Computed values

manganese(II) telluride (No. 216), +1.5% biaxial strain in the (111) plane, other dimensions held / PBEsol / N(E) within ~0.2 eV of EF 0.570 states/eV per atom / average Fermi velocity 1.699 10⁵ m/s / spin polarization around the Fermi energy -64.20 % / maximum site-projected spin moment 4.300 μ_B / magnetocrystalline anisotropy energy (positive for an easy axis) -0.023 meV/atom / magnetocrystalline anisotropy energy per unit volume (positive values favor an easy axis) -0.119 MJ/m³; vs expt.: unstrained MnTe (hexagonal NiAs type, P63/mmc): ordered moment 4.8 μB (for Mn, neutron diffraction)